Simulation summary

| Formula | Symmetry | Case | Theory | Theoretical E_gap [eV] | measured |
|---|---|---|---|---|---|
| C10H4O2S4 | P-1, No. 2 | - | r²SCAN+D3(BJ) | 1.09 | - |
| CH4N2Te | P2_1/c, No. 14 | - | mTASK | 4.70 | - |
| Pb6Si3C | I-4m2 | - | r2SCAN | 0.00 | - |
| Ta2Re | I4/mmm | - | PBEsol | 0.00 | - |
| CoPd3 | P4/nmm, No. 129 | on the lattice of CoNi3 | PBEsol+SOC | 0.00 | - |
| CSe2 | Pa-3, No. 205 | at 3 GPa | HSE06 | 2.64 | - |
| In4Al3P5As2 | R3m, No. 160 | +1% uniaxial strain along [11-20] | HSE06 | 1.70 | - |
| TlPS3 | Immm, No. 71 | - | HSE06 | 2.89 | - |
| ordered K0.5Na0.5BaBr3 | R3, No. 146 | - | HSE06 | 5.71 | - |
| YOI | R-3m, No. 166 | - | LDA | 2.00 | - |
| Mg5PdIn | P4/mmm, No. 123 | - | HSEsol | 0.00 | - |
| CoAl2 | I4/mmm, No. 139 | - | PBEsol+DMFT | 0.00 | - |
| La2TaNbO8 | P2 | +0.75% shear strain between [100] and [010] | r2SCAN | 3.96 | - |
| AgC2N3 | Pnma, No. 62 | -2.4% biaxial strain in the (100) plane | HSE06 | 4.71 | - |
| Li2SnTe3 | Imm2 | - | MS2 | 0.74 | - |
| β-HgS | F-43m, No. 216 | -1.2% uniaxial strain along [111] | PBEsol | 0.00 | HgS (F-43m): optical gap = 0.54 eV (film, absorption edge from transmission and reflection) |
| CuAgHgSnTe4 | I-4 | - | r²SCAN0 | 0.98 | - |
| C4H20Cl6Ir2O6 | P-1, No. 2 | +3% uniaxial strain along [100] | HSE12 | 4.28 | - |
| B3N2As | Fmm2, No. 42 | - | HSE06+D3(BJ) | 0.00 | - |
| RbPbBi | P63mc | +1% biaxial strain in the (11-20) plane | evGW0@r²SCAN | 0.46 | - |
| CrMn2Al5 | I4/mmm, No. 139 | - | HSE06 | 0.00 | - |
| NbTa2Ge2Si4 | Fmm2 | - | r2SCAN | 0.00 | - |
| Cs2BaPb2Te4 | C2/m | +1.2% shear strain between [001] and [010] | revTPSS | 0.97 | - |
| Ni3Pt | P6_3/mmc, No. 194 | - | HSE06 | 0.00 | - |
| Ir8Li3ZnGe4 | I4/mmm, No. 139 | - | LDA | 0.00 | - |
| Al2Te3 | I4_1md, No. 109 | - | revPBE0 | 3.16 | Al2Te3 (phase not stated): band gap = 2.5 eV |
| PN2Br5 | P1 | - | PBEsol+D3 | 1.79 | - |
| Lu2S2Te | P-3m1, No. 164 | - | r²SCANh | 2.37 | - |
| MoPt2Se3Te3 | P3m1, No. 156 | - | HSE06 | 0.00 | - |
| RbTlZn2Bi2 | P-3m1, No. 164 | - | HSE06 | 0.00 | - |
| BaScO6I | P312, No. 149 | on the lattice of BaGdO6I | LC-ωPBE | 9.11 | - |
| WO3 | P-42_1m, No. 113 | -2.4% uniaxial strain along [001] | HSE06 | 2.89 | unstrained WO3 (phase not stated): band gap = 2.8 eV (orthorhombic) |